Simulation summary

[r²SCAN] GeS (space group R3m): average volume per atom = 26.1 Å³ per atom [expt.: GeS (Pnma): volume = 20.48 Å³/atom (diffraction)]
[r²SCAN] CsNi2In9 (space group P6/mmm): ρ_calc = 7.23 g cm⁻³, decomposition energy (negative if stable) = 5 meV per atom, cohesive energy = 2.83 eV/atom, density of states at the Fermi level = 0.27 per eV per atom